Compound, Space group, System, Functional, Volume [Å³/atom], experiment
rhombohedral Ga2InScO6, R3, +1% (0001) biaxial strain, MACE-MPA-0+D3(BJ) (machine-learned potential), 11.1, -
hcp gold, -, -, DFT (PBEsol), 17.0, volume = 17.77 Å³/atom (diffraction)
trigonal AlGa2AsSb2, P3m1, -, MACE-MPA-0 (machine-learned potential), 27.4, -
Nb5Cu4Si4, I4/m, +1% biaxial strain in the (001) plane, MACE-MPA-0 (machine-learned potential), 14.6, unstrained Nb5Cu4Si4 (I4/m): volume = 14.38 Å³/atom (diffraction)